Simulation summary

Calculations on Mo$_2$PtTe$_8$Ti (space group Pmm2, No. 25) with LDA (remark: doubtful: it includes the strain energy of another functional's geometry) yield an E$_{form}$ of -0.34 eV per atom.
With PET-OMat-S (machine-learned potential), we obtain for FeLiS$_2$ (space group C2/m, No. 12) an E$_{form}$ of -0.73 eV per atom.
With MACE-MPA-0 (machine-learned potential), we obtain for N$_2$OSiZr (space group Cc, No. 9) an E$_{form}$ of -1.77 eV per atom.
With GGA-PBE, we obtain for ordered Sn$_{0.0625}$Si$_{0.4375}$Ge$_{0.5}$ (space group Pm, No. 6) (remark: doubtful: it includes the strain energy of another functional's geometry) an E$_{form}$ of 0.07 eV per atom.
With r²SCAN+rVV10, we obtain for Ge$_2$MgO$_5$Pb (space group P3m1, No. 156) (remark: doubtful: it relaxed to a cell whose proportions differ from the given one's by over 8%) an E$_{form}$ of -1.18 eV per atom.
Calculations on Al$_2$HfO$_6$Pb (space group Imm2, No. 44) with GGA-PBEsol yield an E$_{form}$ of -2.75 eV per atom.
Calculations on Cl$_2$Cu$_2$P$_2$Sn (space group Fmm2, No. 42) with PET-OMat-S (machine-learned potential) yield an E$_{form}$ of -0.28 eV per atom.
Calculations on Nb2TaVO8 (space group Cmm2) with GGA-PBE (remark: not the ground state; doubtful: it includes the strain energy of another functional's geometry) yield an E$_{form}$ of -2.48 eV per atom.
With GGA-PBEsol, we obtain for cubic KNbO$_3$ (remark: doubtful: it includes the strain energy of another functional's geometry) an E$_{form}$ of -2.59 eV per atom. Measurements on KNbO3 (orthorhombic perovskite, Amm2) find a formation enthalpy of -1336 kJ/mol (powder, 298 K, oxide melt solution calorimetry with thermochemical cycle).
Calculations on ordered In$_{0.5}$Al$_{1.5}$O$_3$ (space group Cm, No. 8) with LDA (remark: doubtful: it includes the strain energy of another functional's geometry) yield an E$_{form}$ of -2.96 eV per atom.
With GGA-PBEsol, we obtain for fluorite-type PtSn$_2$ (space group Fm$\bar{3}$m, No. 225) an E$_{form}$ of -0.43 eV per atom.
With GGA-PBEsol, we obtain for CdPb$_4$S$_5$ (space group P$\bar{6}$m2, No. 187) an E$_{form}$ of -0.42 eV per atom.
Calculations on HgZnS2 (space group Cm) with WC (remark: doubtful: it includes the strain energy of another functional's geometry) yield an E$_{form}$ of -0.48 eV per atom.
With GGA-PBEsol, we obtain for Heusler ZrCo2Sn (space group Fm-3m) an E$_{form}$ of -0.44 eV per atom.
With GGA-PBEsol, we obtain for tetragonal O$_3$RuSr (space group I4/mcm, No. 140) an E$_{form}$ of -1.87 eV per atom.
With r²SCAN, we obtain for CdO$_3$Zr (space group R3c, No. 161) an E$_{form}$ of -2.71 eV per atom.
Calculations on Al$_2$BiLaO$_6$ (space group P4$_2$/mcm, No. 132) with PBE+D3 (remark: doubtful: it includes the strain energy of another functional's geometry) yield an E$_{form}$ of -2.73 eV per atom.
Calculations on ordered Si$_{3.5}$Ge$_{1.5}$C$_2$ (space group R3m, No. 160) with PBE+D2 (remark: doubtful: it includes the strain energy of another functional's geometry) yield an E$_{form}$ of 0.18 eV per atom.
Calculations on Ge$_2$SbScTe$_5$ (space group P3m1, No. 156) with WC (remark: doubtful: it includes the strain energy of another functional's geometry) yield an E$_{form}$ of -0.40 eV per atom.
Calculations on ordered W$_{0.5}$Mo$_{0.5}$S$_3$ (space group P4/mmm, No. 123) with revPBE yield an E$_{form}$ of 0.05 eV per atom.
Calculations on CuInS$_2$ (space group R3m, No. 160) with PET-MAD-S 1.6 (machine-learned potential) yield an E$_{form}$ of -0.58 eV per atom. When CuInS2 (I-42d) is measured, the formation enthalpy is -0.574 eV per atom (give or take 0.034, from 902 to 1,110 K, by Knudsen-cell mass spectrometry).
With r²SCAN+rVV10, we obtain for trigonal Re2Se3Te (space group P3m1, trigonal) (remark: doubtful: it includes the strain energy of another functional's geometry) an E$_{form}$ of -0.03 eV per atom.
Calculations on AlAs with r²SCAN yield an E$_{form}$ of -0.64 eV per atom. When it is measured, the formation enthalpy is -116.3 kJ/mol, or -0.6027 eV/atom (298.15 K).
With MACE-MPA-0 (machine-learned potential), we obtain for Ag$_3$Cu$_3$Sn$_2$ (space group R$\bar{3}$m, No. 166) an E$_{form}$ of 0.07 eV per atom.
Calculations on a freestanding sheet of GaSbSe$_3$ with PET-MAD-S 1.6 (machine-learned potential) yield an E$_{form}$ of -0.35 eV per atom.
Calculations on Ag$_2$O$_3$Te (space group Pma2, No. 28) with MACE-MPA-0+D3(BJ) (machine-learned potential) yield an E$_{form}$ of -0.65 eV per atom.
Calculations on C$_2$Cr$_3$Mn$_3$Zn$_2$ (space group P4mm, No. 99) with r²SCAN+rVV10 (remark: doubtful) yield an E$_{form}$ of -0.04 eV per atom.
Calculations on C$_2$O$_6$Sn (space group C222, No. 21) with PW91 (remark: doubtful: it includes the strain energy of another functional's geometry) yield an E$_{form}$ of -0.78 eV per atom.
With PBE+U, we obtain for Ni$_4$O$_8$Sn (space group R$\bar{3}$m, No. 166) an E$_{form}$ of -1.13 eV per atom.
With RPBE, we obtain for Cs3LuCl3Br3 (space group R3m) (remark: doubtful: it includes the strain energy of another functional's geometry) an E$_{form}$ of -1.99 eV per atom.
With LAK, we obtain for ordered Hf$_{0.5}$Zr$_{0.5}$O$_2$ (space group I4$_1$/a, No. 88) (remark: doubtful: it includes the strain energy of another functional's geometry) an E$_{form}$ of -3.85 eV per atom.
Calculations on Ge3Sn (space group P3m1) with LDA yield an E$_{form}$ of 0.07 eV per atom.